Q: What does optB88-vdW give for Bi7Se11 in R-3m?
A: The formation energy is -0.34 eV/atom.

Task: estimate the r2SCAN+rVV10 result for ThRh2As in Pnma.
Answer: formation energy -1.00 eV/atom

Q: What does DFT-r2SCAN give for CaCdFeAlO₅ in P2₁2₁2₁?
A: The formation energy is -2.38 eV/atom.

Task: estimate the DFT-r2SCAN result for RaBaWO₅ in Pnma.
Answer: formation energy -2.90 eV/atom

Q: What does DFT-r2SCAN give for KGaO₂ in I4̄2d?
A: The formation energy is -2.04 eV/atom.

Task: estimate the r2SCAN+U result for V2O5 in P4122.
Answer: formation energy -2.26 eV/atom
Experimentally, V2O5 (Pmmn) has a formation enthalpy of -1551 kJ/mol (powder, 298 K, standard enthalpy quoted from the CRC Handbook).

Task: estimate the DFT-r2SCAN result for YPtNbO₆ in P3̄1c.
Answer: formation energy -2.42 eV/atom

Task: estimate the DFT-r2SCAN result for Zr₂Re₇N₁₄ in Amm2.
Answer: formation energy -0.49 eV/atom

Task: estimate the DFT-r2SCAN result for Ru4Rh5 in I4/mmm.
Answer: formation energy 0.02 eV/atom

Task: estimate the r2SCAN+U result for MoO(AsO₄) in Cc.
Answer: formation energy -1.66 eV/atom

Q: What does DFT-HSE06 give for LiAg₂CuSi₂S₆ in Pc?
A: The formation energy is -0.66 eV/atom.

Q: What does r2SCAN+rVV10 give for K₂BaGa₄Si₈Te₂₄ in P222?
A: The formation energy is -0.36 eV/atom.